{"compound": "Ca4PCl5", "space_group": "C2/m", "method": "LDA", "formation energy per atom [eV per atom]": -2.34}
{"compound": "CuHg2InTeS3", "space_group": "P1", "method": "GGA-PBEsol", "G_Hill [GPa]": 19.17, "Hill Young's modulus E_H [GPa]": 51.96, "Hill-averaged Poisson ratio": 0.355, "isotropic aggregate V_P [km/s]": 3.575, "speed of sound (shear waves, polycrystal) [km/s]": 1.694, "Debye temperature from elastic constants [K]": 194.2}
{"compound": "tetragonal zircon BiVO4", "space_group": "I41/amd", "method": "GGA-PBEsol", "remark": "without LO-TO splitting", "highest optical phonon frequency at Γ [cm-1]": 862, "observed": "highest zone-centre phonon 858 cm⁻¹ (Raman)"}
{"compound": "VRuIrGa", "space_group": "F-43m", "method": "TM", "computed energy gap [eV]": 0.00}
{"compound": "Sr2Fe2OSe2F2", "space_group": "I4/mmm", "system": "under an applied pressure of 8 GPa", "method": "r²SCAN", "volumetric strain [%]": -8.960}
{"compound": "Ga5PAs3Sb", "space_group": "R3m", "method": "r²SCAN", "remark": "without LO-TO splitting", "highest optical phonon frequency at Γ [cm-1]": 360}
{"compound": "Sc6Al2CN", "space_group": "Fm-3m", "system": "under uniaxial strain of +2.4% in the [111] direction", "method": "r²SCAN+rVV10", "N(E) within ~0.2 eV of E_F [states/eV per atom]": 0.320, "strain-induced change in total energy [meV per atom]": 6.516, "stress along the uniaxial loading direction (positive for tension) [GPa]": 4.966}
{"compound": "CdZn3S2Se2", "space_group": "Pm", "method": "Stillinger-Weber (force field)", "lowest optical phonon frequency at Γ (imaginary shown as negative) [cm-1]": 80.24}
{"compound": "PdAuSn2", "space_group": "P-3m1", "method": "rMS-RPBEl", "remark": "doubtful", "⟨v_F⟩ [10⁵ m/s]": 9.672}
{"compound": "IrCd2", "space_group": "Fm-3m", "method": "LDA", "formation energy per atom [eV per atom]": 0.45}
{"compound": "Ta2V2W3", "space_group": "R-3m", "method": "LDA", "computed energy gap [eV]": 0.00}
{"compound": "Pd2Al", "space_group": "C2/m", "method": "GGA-PBEsol", "cell volume per atom [A^3/atom]": 14.4}
{"compound": "SrPdP", "space_group": "I41md", "method": "HSE12", "cell volume per atom [A^3/atom]": 21.5}
{"compound": "hcp Ni", "space_group": "P63/mmc", "system": "+3% shear strain between [1-100] and [11-20]", "method": "LDA", "magnetization M [μ_B/atom]": 0.60, "observed": "unstrained Ni (fcc, Fm-3m): saturation moment per atom 0.61 μB"}
{"compound": "WRuN2", "space_group": "P3m1", "method": "HSE", "remark": "doubtful: it relaxed to a cell whose proportions differ from the given one's by over 8%", "N(E) within ~0.2 eV of E_F [states/eV per atom]": 0.262, "⟨v_F⟩ [10⁵ m/s]": 4.675, "G_Hill [GPa]": 76.00, "Hill Young's modulus E_H [GPa]": 210.3, "elastic constant C11 [GPa]": 379.4, "elastic constant C12 [GPa]": 225.9}
{"compound": "Au2Cd", "space_group": "Immm", "method": "PET-OMAD-S (machine-learned potential)", "G_Hill [GPa]": 20.71, "Hill Young's modulus E_H [GPa]": 58.83, "Hill-averaged Poisson ratio": 0.420, "isotropic aggregate V_P [km/s]": 3.088, "speed of sound (shear waves, polycrystal) [km/s]": 1.144, "Debye temperature from elastic constants [K]": 148.3}
{"compound": "Hf3ZrSn2", "space_group": "P-4m2", "method": "HSE12s", "cell volume per atom [A^3/atom]": 22.6}
{"compound": "MgHg5Se4Te2", "space_group": "P3m1", "system": "-1% biaxial strain parallel to (0001)", "method": "PET-MAD-S 1.6 (machine-learned potential)", "remark": "without LO-TO splitting", "highest optical phonon frequency at Γ [cm-1]": 263}
{"compound": "Mg2CoZn3", "space_group": "R-3m", "method": "GGA-PBEsol", "cell volume per atom [A^3/atom]": 14.7}
{"compound": "Sn3Si4C3", "space_group": "R3m", "system": "+1% biaxial strain parallel to (0001)", "method": "r²SCAN+SOC", "remark": "doubtful", "N(E) within ~0.2 eV of E_F [states/eV per atom]": 0.131, "strain-induced change in total energy [meV per atom]": 1.769}
{"compound": "KAu2PSe4", "space_group": "I222", "method": "HSE", "formation energy per atom [eV per atom]": -0.43}
{"compound": "ZrV2Mo3", "space_group": "Cmmm", "method": "r²SCAN", "cell volume per atom [A^3/atom]": 15.7}
{"compound": "GaAlPSb", "space_group": "P2221", "method": "GGA-PBEsol", "formation energy per atom [eV per atom]": -0.23}
{"compound": "BaSrTiSeS3", "space_group": "P21", "method": "HSE", "computed energy gap [eV]": 3.10}
{"compound": "Hf3TaAs", "space_group": "Pm-3m", "method": "HSE", "remark": "without LO-TO splitting", "highest optical phonon frequency at Γ [cm-1]": 387}
{"compound": "WMo2Ru5", "space_group": "Fmm2", "method": "PET-OMAD-S (machine-learned potential)", "B_0 [GPa]": 299}
{"compound": "SnGe3Se3Te", "space_group": "Pm", "system": "-2.4% biaxial strain in the (001) plane", "method": "rVV10", "cell volume per atom [A^3/atom]": 26.6}
{"compound": "Ga3ScO6", "space_group": "R-3", "method": "MACE-MPA-0 (machine-learned potential)", "cell volume per atom [A^3/atom]": 10.9}
{"compound": "YSi2TaO8", "space_group": "I-4m2", "method": "GGA-PBEsol", "conduction-band effective mass [m0]": 1.87}
{"compound": "SnGeS4", "space_group": "Pc", "method": "r²SCAN+D3(BJ)-ATM", "conduction-band effective mass [m0]": 0.40}
{"compound": "Ti5TaAl2C4", "space_group": "P-3m1", "method": "MACE-MPA-0 (machine-learned potential)", "lowest optical phonon frequency at Γ (imaginary shown as negative) [cm-1]": 56.06}
{"compound": "Na4RaP2", "space_group": "R-3m", "system": "under uniaxial strain of -3% in the [1-100] direction", "method": "PET-MAD-S 1.6+D3(BJ) (machine-learned potential)", "remark": "without LO-TO splitting", "highest optical phonon frequency at Γ [cm-1]": 276}